Computed values

Compound, Symmetry, System, experimental value, Method, Remark, Result
cubic LaCuO3, -, initial space group: Pm-3m, -, WC, doubtful: it includes the strain energy of another functional's geometry, formation energy from the elements -2.07 eV per atom
tantalum mononitride (TaN), "P63/mmc, no. 194", (11-20) in-plane biaxial strain of -0.5%, unstrained TaN (P63/mmc): volume = 9.89 Å³/atom (diffraction), DFT-r2SCAN, -, atomic volume 10.6 A^3/atom
HfZrO4, P-4m2, +4.5% biaxial strain in the (001) plane, -, HSE06@PBE, -, "computed direct gap E_g,dir 5.443 eV"
Ta3Mo2CrN6, C2/m, "-2.25% biaxial strain in the (001) plane, other dimensions held", -, DFT-PBE, -, mean nearest-neighbour distance 2.133 Å; min. N–1NN distance 2.104 Å; distance from nitrogen to the furthest atom in its first coordination sphere 2.246 Å